Calculated properties

cubic calcium difluoride, under biaxial strain of +4.5% in the (001) plane
functional: DFT (PBEsol)
remark: without LO-TO splitting
top optical phonon: 328 cm⁻¹
observed: unstrained CaF2 (fluorite, Fm-3m): highest zone-centre phonon 323 cm⁻¹ (single crystal, 300 K, Raman spectroscopy)

tetragonal HgSSe$_2$Zn$_2$ in I$\bar{4}$m2
functional: optB88-vdW
calculated band gap: 0.46 eV

B3 beryllium selenide, at p = 4 GPa
functional: DFT (LDA)
shear modulus (Hill average): 59.21 GPa
Young's modulus (Hill average): 148.1 GPa
elastic constant C11: 154.2 GPa
elastic constant C12: 71.37 GPa
elastic constant C44: 75.28 GPa

tetragonal Cu$_2$MoTi in P4mm
functional: DFT (r2SCAN)
resistivity times mean free path, ρλ (in the basal plane): 9.973 10⁻¹⁶ Ω m²
resistivity times mean free path, ρλ (along c): 19.86 10⁻¹⁶ Ω m²

orthorhombic SiS2 in Ibam, +2.4% biaxial strain in the (100) plane, other dimensions held
functional: HSE06@PBE
calculated smallest direct gap: 4.234 eV

trigonal zinc silicon nitride in P3m1, under biaxial strain of -2% in the (0001) plane
functional: PBE+D3(BJ)
volume: 10.2 Å³ per atom

wurtzite gallium mononitride, under biaxial strain of -0.75% in the (0001) plane
functional: Tersoff (force field)
energy relative to the unstrained cell: 1.704 meV/atom
mean in-plane stress, positive in tension: -3.229 GPa

trigonal Mo$_2$Nb in P$\bar{3}$m1
functional: DFT (PBEsol)
density of states within about 0.2 eV of the Fermi level: 0.536 states/eV per atom
mean Fermi velocity: 7.583 10⁵ m/s
shear modulus (Hill average): 103.9 GPa
Young's modulus (Hill average): 273.4 GPa
elastic constant C11: 384.1 GPa
elastic constant C12: 172.1 GPa

tetragonal ordered Zr$_{0.5}$Ti$_{0.5}$C in P4/mmm
functional: PET-OMAD-S (machine-learned potential)
volume: 11.4 Å³ per atom

tetragonal ordered Cd$_{0.5}$Zn$_{0.5}$S in P$\bar{4}$m2
functional: DFT (PBEsol)
volume: 21.8 Å³ per atom

cubic cesium hexaiodoplatinate(IV) in Fm$\bar{3}$m
functional: HSE06@PBE
calculated smallest direct gap: 1.303 eV
observed: optical gap 1.3 eV (powder, UV-vis-NIR with integrating sphere)

rock salt titanium(III) nitride in Fm$\bar{3}$m
functional: DFT (LDA)
density of states within about 0.2 eV of the Fermi level: 0.396 states/eV per atom
mean Fermi velocity: 7.375 10⁵ m/s
Drude plasma energy (mean over directions): 8.009 eV
resistivity times mean free path, ρλ (mean over directions): 5.853 10⁻¹⁶ Ω m²
observed: plasma energy 7 eV

tetragonal Al$_5$TaTi$_2$ in P4/mmm
functional: EAM (force field)
lowest optical phonon at the zone centre (negative if imaginary): 80.01 cm⁻¹

3R-silver indium oxide
functional: PBE+D3
remark: doubtful
hole mass (harmonic mean over directions): 0.984 m_e

orthorhombic Cu$_2$Pt in Immm
functional: EAM (force field)
volume: 12.1 Å³ per atom

HfPdPb in F-43m
functional: hybrid DFT (HSE06)
calculated smallest direct gap: 1.706 eV

tetragonal Cd$_3$S$_4$Sn in P4/mmm
functional: DFT (PBEsol)
remark: without LO-TO splitting
top optical phonon: 257 cm⁻¹

cubic caesium auride in Pm$\bar{3}$m, (110) biaxial strain, ε$_∥$ = +2.4%, ε$_⊥$ = 0
functional: WC
hole mass (harmonic mean over directions): 0.135 m_e

cubic cesium tribromogermanate
functional: DFT (PBEsol)
density: 4.533 g/cm³
mean distance to the nearest neighbour: 2.958 Å
lattice constant a: 5.464 Å
mean distance from the Ge site to its 6 nearest neighbours: 2.732 Å

monoclinic zirconium(IV) oxide, at p = 6 GPa
functional: DFT (PBEsol)
calculated band gap: 3.87 eV
observed: ZrO2 (P21/c) at ambient pressure: band gap 5.5 eV

Au in Fm-3m
functional: DFT (LDA)
volume: 16.7 Å³ per atom
observed: volume 16.88 Å³/atom (293 K, diffraction)

trigonal In$_3$Pt$_2$ in P$\bar{3}$m1
functional: DFT (PBEsol)
resistivity at 300 K: 9.8 μΩ cm

KLi3Br4 in Pm-3m
functional: DFT (r2SCAN)
mean electron mass: 0.39 electron masses

rhombohedral sodium indate in R$\bar{3}$m
functional: DFT (PBEsol)
bulk modulus: 100 GPa